TiO2(B) (C2/m), +1.5% biaxial strain in the (001) plane / GFN1-xTB (tight binding) / calculated band-gap energy: 2.07 eV; vs experimental value: TiO2 (TiO2 (B), C2/m): band gap = 3.0 eV (n-type)
high-temperature clinoenstatite (MgSiO3) (C2/c) / MACE-MPA-0 (machine-learned potential) / formation energy: -2.97 eV atom⁻¹; vs experimental value: MgSiO3 (α1): formation enthalpy = -1548.9 kJ/mol, or -3.2107 eV/atom (298 K)
tetragonal SiSn (I-4m2) / DFT-LDA / formation energy: 0.36 eV atom⁻¹
cubic MnO2 (Fd-3m) / CHGNet 0.3.0+D3(BJ) (machine-learned potential) / V/N: 11.5 A^3/atom; vs experimental value: MnO2 (P42/mnm): volume = 9.25 Å³/atom (diffraction)
cubic HfS2 (Pa-3) / PET-MAD-S 1.6 (machine-learned potential) / min. optical phonon freq. at Γ (imag. as negative): -54.83 1/cm
Ga4N3P (P-6m2) / PBE+D3(BJ) / formation energy: 0.34 eV atom⁻¹
trigonal Cs2NaI3 (P-3m1) / DFT (PBEsol) / V/N: 47.1 A^3/atom
rhombohedral Cu2PbSiO6 (R3), on the lattice of Cu2SnSiO6 / DFT (PBEsol) / mean nearest-neighbour distance: 1.878 Å / average distance from the Pb site to its 6 nearest neighbors: 2.185 Å